Simulation summary

[DFT (PBEsol)] NaNCO (R3m), at 7.5 GPa: electron band mass = 0.61 m₀
[GLLB-SC] B1 barium monosulfide, -2% (001) biaxial strain (remark: doubtful): electron band mass = 0.45 m₀
[TASK] In1 Na1 Se2 (R-3m): electron band mass = 0.42 m₀
[revTPSS] Al1 Ga1 N2 (P3m1), keeping the InAlN2 lattice: electron band mass = 0.14 m₀
[PBEsol+D3] MgZnO2 (P3m1), +4.5% uniaxial strain along [0001]: electron band mass = 0.24 m₀
[DFT-LDA] rock salt zinc monoxide (Fm-3m), at a pressure of 12 GPa: electron band mass = 0.23 m₀ [observed: ZnO (phase not stated) at ambient pressure: electron mass 0.27 m_e (4 K)]
[DFT-LDA] Cd1 S2 Zn1 (P-4m2), at a pressure of 1 GPa: electron band mass = 0.13 m₀
[DFT (PBE)] zinc-blende ZnSe (F-43m), +2.25% biaxial strain in the (001) plane: electron band mass = 0.10 m₀ [observed: unstrained ZnSe (F-43m): electron mass 0.17 m_e]
[RPBE] Cu2O (Pn-3m), +0.5% biaxial strain in the (001) plane: electron band mass = 0.95 m₀ [observed: unstrained Cu2O (Pn-3m): electron mass 1 m_e]
[DFT-LDA] KLiTe (P4/nmm), at 1 GPa: electron band mass = 0.23 m₀
[GLLB-SC] Hf1 O8 Si2 Zr1 (I-4m2): electron band mass = 2.32 m₀
[DFT (PBEsol)] antifluorite dilithium selenide: electron band mass = 0.37 m₀
[r2SCAN meta-GGA] zinc blende gallium monophosphide (F-43m), +0.5% (001) biaxial strain: electron band mass = 0.33 m₀ [observed: GaP (F-43m): electron mass 0.25 m_e (n-type, cyclotron mass, B along [100], pulsed-field cyclotron resonance)]
[AM05] zinc blende beryllium selenide: electron band mass = 0.35 m₀
[r2SCAN+D3(BJ)] 2H-stannic sulfide, -1% (0001) biaxial strain: electron band mass = 0.43 m₀
[DFT (PBE)] Al1 B1 N2 (P3m1): electron band mass = 0.50 m₀